First-principles data

| compound | space group | case | measured | functional | volume per atom [Å³/atom] |
|---|---|---|---|---|---|
| hexagonal B₈LiTa₃ | P6/mmm | - | - | r2SCAN | 9 |
| tetragonal Ag₂MnS₄Sn | I4̄ | - | - | r2SCAN | 24 |
| orthorhombic perovskite KNbO₃ | - | - | volume 12.94 Å³/atom (diffraction) | r2SCAN+rVV10 | 13 |
| Nd2Ru3IrB4 | P-4m2 | - | - | r2SCAN | 15 |
| W3Sb2O12 | P21/c | - | - | HSE06 | 15 |
| double perovskite Ba₂O₆UZn | - | - | - | r2SCAN+U | 15 |
| hexagonal NaNbO₂ | P6₃/mmc | - | volume 11.01 Å³/atom (diffraction) | r2SCANh | 11 |
| orthorhombic Dy₂O₄Sr | Pnma | - | - | PBE0 | 15 |
| Aurivillius-phase Bi₂La₂O₁₂Ti₃ | - | - | - | r2SCAN+rVV10 | 13 |
| orthorhombic BaO₃Zn₂ | Immm | - | - | r2SCAN | 13 |
| triclinic BaO₁₃Zr₆ | P1̄ | - | - | r2SCANh | 14 |
| hexagonal CsLaO₂ | P6₃/mmc | - | - | r2SCANh | 21 |
| rhombohedral AlCdSbTe | R3m | no spin | - | r2SCANh | 33 |
| NdAlGe | I41md | - | - | r2SCAN | 22 |
| MgCdO2 | R-3m | - | - | HSE06 | 11 |
| cubic Ca₄P₄Si | P4̄3n | - | - | r2SCAN+rVV10 | 23 |
| cubic Co₆Sc₁₂Sn | Im3̄ | - | - | r2SCAN | 19 |
| tetragonal FePd₄ | I4/m | - | - | r2SCAN | 15 |
| tetragonal Se₂SrZn | P4̄m2 | - | - | r2SCAN+rVV10 | 31 |
| ZrVW | Imma | - | - | r2SCAN | 17 |
| orthorhombic Mg₄STe₃ | Pmm2 | - | - | HSE06 | 31 |
| Zr3Pd4Si4 | Immm | - | - | r2SCAN | 16 |
| monoclinic Li₃Se₈Sn₄ | C2/m | - | - | r2SCAN+rVV10 | 23 |
| LuGaO3 | P63cm | - | - | PBE0 | 12 |